Calculated properties

At the DFT-PBEsol level, orthorhombic Al$_{3}$Ga$_{3}$P$_{4}$Sb$_{2}$ in Pmm2, No. 25 (remark: doubtful) shows a static relative permittivity of 13. According to DFT-r2SCAN, tetragonal PtCd in P4/mmm, No. 123 has a density of states N(E) averaged over approximately E$_{F}$ ± 0.4 eV of 0.251 states/eV per atom. At the MACE-MPA-0 (machine-learned potential) level, monoclinic SnTi$_{2}$CaSrO$_{8}$ in Cm, No. 8 (remark: without LO-TO splitting) shows a highest optical phonon frequency at Γ of 635 1/cm. According to DFT-r2SCAN, tetragonal In$_{2}$MgTe$_{4}$ in I4/m, No. 87 has a m$_{h}$* (harmonic average over directions) of 0.564 m_e. At the PET-OMAD-S+D3(BJ) (machine-learned potential) level, monoclinic GaBrI$_{2}$ in C2/m, No. 12 shows a lowest zone-center optical phonon frequency (negative if imaginary) of 26.74 1/cm. According to r2SCAN+rVV10, tetragonal NiMoTi$_{4}$ in P4/mmm, No. 123 has a cell volume per atom of 15 Å^3/atom. According to AM05, W3Fe in Fm-3m (remark: not the ground state) has a cell volume per atom of 15 Å^3/atom. At the rVV10 level, orthorhombic ZnBeBr$_{4}$ in I222, No. 23 shows an average electron effective mass of 0.38 m_e. According to DFT-PBEsol, tetragonal Ti$_{3}$Si$_{3}$Mo$_{2}$Ru$_{4}$ in I4/mmm, No. 139 has a longitudinal wave speed c$_{L}$ in a polycrystal of 6.751 km/s, a speed of sound (shear waves, polycrystal) of 3.500 km/s and a Debye temperature from elastic constants of 489.1 K. At the DFT-r2SCAN level, Sc2Ta3TiFe6 in I4mm shows a calculated E$_{g}$ of 0.0 eV. According to DFT-r2SCAN, cubic WV$_{4}$Ti in F$\bar{4}$3m, No. 216 (+1% biaxial strain in the (001) plane) has a crystallographic density D$_{x}$ of 8.379 g/cm³, an average nearest-neighbor distance ⟨d$_{NN}$⟩ of 2.606 angstrom, a minimum distance from Ti to its nearest neighbors of 2.888 angstrom, a first-shell Ti bond distance (max.) of 3.038 angstrom and a strain along the (001) plane normal of -1.298 %. According to r2SCAN+SOC, tetragonal AlAuTe$_{2}$ in I$\bar{4}$2d, No. 122 (on the lattice of AuGaTe2) has a calculated E$_{g}$ of 0.6 eV. At the PET-OMat-S (machine-learned potential) level, tetragonal AgCuLu$_{4}$La$_{2}$ in I4mm, No. 107 shows a speed of sound (shear waves, polycrystal) of 1.515 km/s and a Debye temperature from elastic constants of 166.6 K. At the DFT-HSE06 level, trigonal Cu$_{3}$Ca$_{2}$ in P$\bar{3}$m1, No. 164 shows a lowest zone-center optical phonon frequency (negative if imaginary) of 77.95 1/cm. According to DFT-HSE06, orthorhombic AlAgAu$_{2}$ in Cmmm, No. 65 (on the lattice of Au2AgZn) has a density of states N(E) averaged over approximately E$_{F}$ ± 0.2 eV of 0.285 states/eV per atom and a Fermi velocity averaged over the Fermi surface of 10.24 10⁵ m/s. At the DFT-r2SCAN level, orthorhombic Al$_{3}$PtWTi in Amm2, No. 38 (remark: without LO-TO splitting) shows a highest optical phonon frequency at Γ of 380 1/cm. According to DFT-PBEsol, Cu3Te2 in P-3m1 (on the lattice of Ag3Te2) has a calculated E$_{g}$ of 0.0 eV. At the SOGGA level, orthorhombic GaZn$_{2}$Y in Amm2, No. 38 (remark: doubtful: it includes the strain energy of another functional's geometry) shows a ΔH$_{f}$ of -0.5 eV atom⁻¹. According to DFT-HSE06, NiAs-type CrTe (remark: without LO-TO splitting) has a highest optical phonon frequency at Γ of 207 1/cm. At the DFT (LDA) level, cubic Ag$_{3}$Pt in Pm$\bar{3}$m, No. 221 shows a lowest zone-center optical phonon frequency (negative if imaginary) of 121.9 1/cm. According to DFT-PBEsol, Au2Ga2Se3Te in C2 has a cell volume per atom of 25 Å^3/atom. At the DFT-HSE06 level, rhombohedral BaBiO3 in R-3 (+2.25% shear strain between [1-100] and [0001]) (remark: doubtful: the cells may differ in a second way, such as a distortion that only some of them made, so their differences needn't come from the stated change) shows a calculated smallest direct gap of 2.062 eV, an energy relative to the unstrained structure of 0.318 meV atom⁻¹ and a τ$_{shear}$ of 0.857 GPa. According to DFT-r2SCAN, GaBNP in Pmc21 has a ΔH$_{f}$ of -0.4 eV atom⁻¹. According to mBEEF, tetragonal MgS in P4$_{2}$/mnm, No. 136 (at 6 GPa) has a cell volume per atom of 16 Å^3/atom. Experimentally, MgS (Fm-3m) at ambient pressure has a volume of 17.61 Å³/atom (diffraction).